Computed values

According to PBEsol, the (0 1 0) face of calcium zinc silicide (Ca3Zn2Si4) in C2/m (4.1 Å film) has a calculated E_gap of 0.00 eV.
According to HSE06, the (1 0 0) face of strontium palladium gold arsenide (SrPdAuAs2) in P4/nmm (4.5 Å film) has a calculated E_gap of 0.00 eV.
At the HISS level, the (10-10) surface of Pb2Sn2S3Se in R-3m (4.8 Å film) shows a calculated E_gap of 0.95 eV.
According to HISS, the (11-20) surface of Ba2Pd6GaAs in R-3m (9.9 Å film) has a calculated E_gap of 0.00 eV.
In experiments on bulk CuGaTe2 (I-42d), the band gap is 1.2 eV. According to LDA, the (110) surface of chalcopyrite CuGaTe2 in I-42d (8.5 Å film) has a calculated E_gap of 0.81 eV.
According to PBEsol, intermetallic Ni3Fe5 in Cmmm has a calculated E_gap of 0.00 eV.
According to HSE06+D3(BJ), a (001)-oriented slab of elemental selenium (Se) (about 11 Å thick, with S for the outermost Se) has a calculated E_gap of 0.00 eV.
According to HSE06, the intermetallic W2Al(11-20) surface in P-3m1 (11.1 Å film) has a calculated E_gap of 0.00 eV.